Simulation summary

Calculations on ordered Hf₀.₅Zr₀.₅O₂ in No. 115 with PBE yield a lowest Γ-point phonon frequency excluding acoustic modes (imaginary reported as negative) of 54.28 cm-1 and a mean electronic dielectric constant ε∞ of 5.256. Calculations on ordered Hg₀.₅Zn₀.₅S in No. 156 (-1% biaxial strain in the (10-10) plane) with PET-OMAD-S+D3(BJ) (machine-learned potential) yield a lowest Γ-point phonon frequency excluding acoustic modes (imaginary reported as negative) of 33.45 cm-1. Calculations on HfO₆Zr₂ in No. 5 with PBEsol yield a lowest Γ-point phonon frequency excluding acoustic modes (imaginary reported as negative) of 23.21 cm-1, a mean electronic dielectric constant ε∞ of 2.798 and an orientationally averaged refractive index in the long-wavelength limit of 1.673. Calculations on Y2AuP3 in P-6m2 with PET-OMAD-S (machine-learned potential) yield a lowest Γ-point phonon frequency excluding acoustic modes (imaginary reported as negative) of -31.88 cm-1. Calculations on YCd3 in Fm-3m with PW91 yield a lowest Γ-point phonon frequency excluding acoustic modes (imaginary reported as negative) of 91.07 cm-1. Calculations on N₂NbV in No. 25 (-0.8% biaxial strain in the (001) plane) with r2SCAN yield a lowest Γ-point phonon frequency excluding acoustic modes (imaginary reported as negative) of 262.3 cm-1. With PET-OMAD-S (machine-learned potential), we obtain for Y6ScAlN8 in C2/m a lowest Γ-point phonon frequency excluding acoustic modes (imaginary reported as negative) of -52.44 cm-1. Calculations on Ga₅InN₆ in No. 146 with MACE-MPA-0 (machine-learned potential) yield a lowest Γ-point phonon frequency excluding acoustic modes (imaginary reported as negative) of 122.4 cm-1. With PET-OMAD-S (machine-learned potential), we obtain for BaSe₃ (barium triselenide) in No. 113 (+1.5% biaxial strain in the (001) plane) a lowest Γ-point phonon frequency excluding acoustic modes (imaginary reported as negative) of 53.01 cm-1. Calculations on Na3As-type sodium antimonide (-1.5% biaxial strain in the (0001) plane) with PET-OMAD-S (machine-learned potential) yield a lowest Γ-point phonon frequency excluding acoustic modes (imaginary reported as negative) of 47.24 cm-1. With PBEsol, we obtain for MgOsScY in No. 216 a lowest Γ-point phonon frequency excluding acoustic modes (imaginary reported as negative) of 104.9 cm-1. With PBE, we obtain for GaSc₃Si in No. 221 a lowest Γ-point phonon frequency excluding acoustic modes (imaginary reported as negative) of -28.72 cm-1. Calculations on ordered Ga₀.₅Al₀.₅N in No. 26 (-2% uniaxial strain along [010]) with r2SCAN yield a lowest Γ-point phonon frequency excluding acoustic modes (imaginary reported as negative) of 150.1 cm-1, a mean electronic dielectric constant ε∞ of 4.741 and an orientationally averaged refractive index in the long-wavelength limit of 2.177. Experimentally, Ga0.5Al0.5N (alloy, P63mc) has an electronic permittivity of 4.4 (film, in the basal plane, infrared ellipsometry). Calculations on AsBrMg₂ in No. 160 (at 2 GPa) with PET-OMAD-S (machine-learned potential) yield a lowest Γ-point phonon frequency excluding acoustic modes (imaginary reported as negative) of 46.80 cm-1. With PET-MAD-S 1.6 (machine-learned potential), we obtain for GaN₃ScY in No. 15 a lowest Γ-point phonon frequency excluding acoustic modes (imaginary reported as negative) of -246.8 cm-1. Calculations on WZ indium phosphide with PBE+D3(BJ) yield a lowest Γ-point phonon frequency excluding acoustic modes (imaginary reported as negative) of 50.59 cm-1. With PBEsol, we obtain for ScGaN2 in P3m1 a lowest Γ-point phonon frequency excluding acoustic modes (imaginary reported as negative) of 146.0 cm-1 and a mean electronic dielectric constant ε∞ of 6.605. Calculations on InAlP2 in P-4m2 (-3% uniaxial strain along [001], other dimensions held) with PBEsol yield a lowest Γ-point phonon frequency excluding acoustic modes (imaginary reported as negative) of 90.85 cm-1. Calculations on wurtzite silicon carbide (-1.5% uniaxial strain along [0001]) with non-SCC DFTB (tight binding) yield a lowest Γ-point phonon frequency excluding acoustic modes (imaginary reported as negative) of 273.9 cm-1. With PBE, we obtain for anduoite (ruthenium diarsenide) (+1.5% uniaxial strain along [010], other dimensions held) a lowest Γ-point phonon frequency excluding acoustic modes (imaginary reported as negative) of 124.0 cm-1. With PBEsol, we obtain for InN₃Sc₂ in No. 164 (+1% biaxial strain in the (10-10) plane) a lowest Γ-point phonon frequency excluding acoustic modes (imaginary reported as negative) of 73.55 cm-1, a mean electronic dielectric constant ε∞ of 9.763 and an orientationally averaged refractive index in the long-wavelength limit of 3.124. With PBEsol, we obtain for a 2D slab of Bi₂GeTe₄ a lowest Γ-point phonon frequency excluding acoustic modes (imaginary reported as negative) of 28.87 cm-1. Calculations on hcp cadmium in No. 194 with LDA yield a lowest Γ-point phonon frequency excluding acoustic modes (imaginary reported as negative) of 42.44 cm-1. Calculations on ZnSnSb₂ (zinc tin antimonide) in No. 122 with PET-MAD-S 1.6 (machine-learned potential) yield a lowest Γ-point phonon frequency excluding acoustic modes (imaginary reported as negative) of 57.19 cm-1. Calculations on hcp silver with PBEsol yield a lowest Γ-point phonon frequency excluding acoustic modes (imaginary reported as negative) of 68.91 cm-1. Calculations on ordered Ti₀.₅Zr₀.₅N in No. 123 with PET-OMAD-S (machine-learned potential) yield a lowest Γ-point phonon frequency excluding acoustic modes (imaginary reported as negative) of 225.4 cm-1. Calculations on ordered Si₀.₁₂₅Ge₀.₈₇₅ in No. 215 (+1% biaxial strain in the (110) plane) with r2SCAN yield a lowest Γ-point phonon frequency excluding acoustic modes (imaginary reported as negative) of 84.79 cm-1. With PBEsol, we obtain for TiO₂ (titanium dioxide) in No. 227 (+2.4% biaxial strain in the (001) plane, other dimensions held) a lowest Γ-point phonon frequency excluding acoustic modes (imaginary reported as negative) of 123.2 cm-1, a mean electronic dielectric constant ε∞ of 3.273, an orientationally averaged refractive index in the long-wavelength limit of 1.809 and a ne − no of -0.022. When unstrained TiO2 (anatase, I41/amd) is measured, the refractive index is 2.55 (in air). When unstrained TiO2 (rutile, P42/mnm) is measured, the electronic permittivity is 7.37 (weighted mean over directions) and the size of the birefringence is 0.279 (single crystal, at 650 nm). Calculations on rutile tin dioxide in No. 136 (-0.75% biaxial strain in the (110) plane) with PET-MAD-S 1.6+D3(BJ) (machine-learned potential) yield a lowest Γ-point phonon frequency excluding acoustic modes (imaginary reported as negative) of 97.56 cm-1. Calculations on a 2D slab of Br₂Ca₂CuO₂ (+2.4% biaxial strain in its plane) with PBEsol yield a lowest Γ-point phonon frequency excluding acoustic modes (imaginary reported as negative) of 51.73 cm-1. Calculations on VSnSe4 in P-3m1 with PBE+D3(BJ) yield a lowest Γ-point phonon frequency excluding acoustic modes (imaginary reported as negative) of 29.54 cm-1. Calculations on AlB₂Cu₂ in No. 65 with SevenNet-l3i5 (machine-learned potential) yield a lowest Γ-point phonon frequency excluding acoustic modes (imaginary reported as negative) of 52.71 cm-1.